Computed values

compound; symmetry; case; measured; theory; remark; result
Cs2AcLaSe4; #10; -; -; DFT-r2SCAN; -; V/N 37.8 A^3/atom
CsRbLi2Zn2O4; C222; +2% uniaxial strain along [001], other dimensions held; -; DFT-r2SCAN; without LO-TO splitting; highest phonon wavenumber at q = 0 (without LO–TO splitting) 553 cm-1
RbKPdH2; #107; -; -; DFT-PBEsol; -; "c13 8.42 GPa; c33 33.71 GPa; c44 6.01 GPa; VRH Poisson's ratio 0.279; longitudinal wave speed c_L in a polycrystal 2.888 km/s; S-wave velocity of the polycrystalline material 1.600 km/s"
Ta3Pd2; #139; -; -; DFT-r2SCAN; -; "ab-plane electron-phonon resistivity at room temperature 15.72 μΩ·cm; phonon-limited resistivity along the c axis at room temperature 42.10 μΩ·cm; electron-phonon coupling constant λ 0.497; electronic mean free path at room temperature 5.832 nm"
hcp Fe; -; -; Fe (Im-3m): band gap = 0 eV (a metal, no gap); DFT-HSE06; -; theoretical VBM–CBM gap 0.00 eV
HfZr5N6; P4/mmm; -; -; PET-OMat-S (machine-learned potential); -; "c44 100.6 GPa; VRH Poisson's ratio 0.271; longitudinal wave speed c_L in a polycrystal 7.056 km/s; S-wave velocity of the polycrystalline material 3.953 km/s; Debye temperature derived from elastic moduli 571.3 K"
Mg2HgZn5Se8; P3m1; -; -; DFT-HSE06; -; theoretical VBM–CBM gap 1.51 eV
NbV5Sn2; #115; -; -; DFT-PBEsol; -; enthalpy of formation -0.11 eV/atom
ordered Mg0.75Zn0.25O; #156; +1% [0001] uniaxial strain; -; BLYP; -; "E_strained − E_unstrained 0.681 meV/atom; uniaxial stress (tension positive) 1.717 GPa"
fluorite CaF2; -; +1.5% [110] uniaxial strain; unstrained CaF2 (fluorite, Fm-3m): highest zone-centre phonon = 320 cm⁻¹ (Raman spectroscopy); DFT-PBEsol; without LO-TO splitting; highest phonon wavenumber at q = 0 (without LO–TO splitting) 320 cm-1
CdZn3Se2Te2; Pm; -1.2% biaxial strain in the (010) plane; -; SOGGA; -; V/N 25.9 A^3/atom
In2AsBi; #122; -; -; DFT-PBEsol; -; "c44 26.33 GPa; VRH Poisson's ratio 0.308; longitudinal wave speed c_L in a polycrystal 3.285 km/s; S-wave velocity of the polycrystalline material 1.732 km/s; Debye temperature derived from elastic moduli 180.3 K"
KTaF6; #225; in the RbTaF6 lattice; -; DFT-r2SCAN; -; average distance from each atom to its closest neighbor 2.023 Å
CoTiNi2N; #123; -; -; MACE-MPA-0 (machine-learned potential); -; V/N 10.9 A^3/atom
tetradymite-type Sb2SeTe2; #166; +6.75% shear, axes [1-100] and [0001]; -; HSE06+D3(BJ); -; "E_strained − E_unstrained 10.85 meV/atom; τ 1.355 GPa"
3C-GeC; -; -; -; GFN1-xTB (tight binding); -; theoretical VBM–CBM gap 3.02 eV
SrIn5; #191; -; -; mBEEF; -; mean density of states in a window of roughly ±0.2 eV centred on E_F 0.462 states/eV per atom
CaPtZnAl2; #107; -; -; DFT-r2SCAN; -; bulk resistivity at room temperature 14.4 μΩ·cm
Ta2NbSb; #40; -; -; SevenNet-0 (machine-learned potential); -; lowest optical phonon frequency at Γ (imaginary shown as negative) 101.4 cm-1
Ti2PtPdSi2; #31; -; -; DFT-PBEsol; -; V/N 14.5 A^3/atom
Y2CuAl; #225; -; -; DFT-PBEsol; -; incompressibility 70 GPa
NaAg4Cl5; #139; -; -; rev-vdW-DF2; -; hole eff. mass (directional harmonic avg.) 0.828 m_e
Sc2HfO2; #71; in the Sc2HfN2 lattice; -; MACE-MPA-0 (machine-learned potential); -; lowest optical phonon frequency at Γ (imaginary shown as negative) 130.7 cm-1
GeSi2; #141; (001)-plane biaxial strain: +1.6%; -; PBEsol on HSE06 bands + SOC; -; "electron mobility (directional average, 300 K) 1363 cm² V⁻¹ s⁻¹; electron mobility at room temperature averaged over directions in the strained plane 1983 cm² V⁻¹ s⁻¹; electron mobility perpendicular to the strained plane at room temperature 123.3 cm² V⁻¹ s⁻¹; hole mobility at room temperature averaged over x, y and z 6227 cm² V⁻¹ s⁻¹; hole mobility at room temperature averaged over directions in the strained plane 5656 cm² V⁻¹ s⁻¹; p-type carrier mobility at room temperature, perpendicular to the plane of applied strain 7369 cm² V⁻¹ s⁻¹"